With MACE-MPA-0 (machine-learned potential), we obtain for La2FeCoO6 in No. 2 (remark: without LO-TO splitting) an ω_max(Γ) of 411 cm⁻¹.

In experiments on Te (P3221), the volume is 33.99 Å³/atom (diffraction). With r2SCAN, we obtain for trigonal Te a cell volume per atom of 36.1 Å^3/atom.

Calculations on LaAlO3 in No. 140 (uniaxial [001] strain of +2%) with PBE yield a strain energy of 3.254 meV per atom and a uniaxial normal stress (compression negative) of 4.668 GPa.

In the lab, YNbO4 (β-fergusonite, C2/c) at ambient pressure shows a density of 5.57 g/cm³ (calculated from cell). With PBEsol, we obtain for YNbO4 in No. 115 (at a pressure of 6 GPa) a lattice parameter a of 3.527 Å, a c lattice constant of 5.266 Å, a ρ of 6.230 g/cm³, an average nearest-neighbor distance of 2.084 Å, a d_min(Y–first shell) of 2.156 Å and a longest Y–X distance (X = first-shell neighbor) of 2.156 Å.

With PBE, we obtain for RuCoNiGe6 in No. 156 (applied [1-100]–[0001] shear of +5.4%) an electronic density of states near the Fermi level (within about 0.2 eV) of 0.446 states/eV per atom.

With PBEsol, we obtain for SnGe2SiO8 in Imm2 (-1.5% biaxial strain in the (100) plane) a lattice parameter a of 6.310 Å, a unit-cell parameter b of 6.275 Å, a c lattice constant of 5.767 Å, a ρ of 6.109 g/cm³, an average nearest-neighbor distance of 1.843 Å and a d_min(Si–first shell) of 1.770 Å.

With PET-MAD-S 1.6 (machine-learned potential), we obtain for HfTiIr2Si4 in No. 6 (uniaxial [010] strain of -3%) a cell volume per atom of 14.7 Å^3/atom.

Calculations on Y2MgZrO6 in No. 14 with MACE-MPA-0+D3(BJ) (machine-learned potential) yield a Voigt–Reuss–Hill shear modulus of 85.30 GPa and an aggregate Young's modulus Y (VRH) of 218.3 GPa.

With PBEsol+D3(BJ), we obtain for β-MgCl2 in P-3m1 (+1.5% biaxial strain in the (0001) plane, other dimensions held) a CBM effective mass of 0.36 mₑ.

With PBE, we obtain for GaAlS3 in C2/m a mean first-shell distance at the S site of 2.395 Å.

With PET-OMat-S (machine-learned potential), we obtain for NbMnFe4 in P-6m2 (+3% biaxial strain in the (0001) plane) a cell volume per atom of 12.9 Å^3/atom.

Calculations on WMoO6 in Pmm2 (+1% biaxial strain in the (010) plane) with PBEsol yield a calculated band gap of 0.18 eV.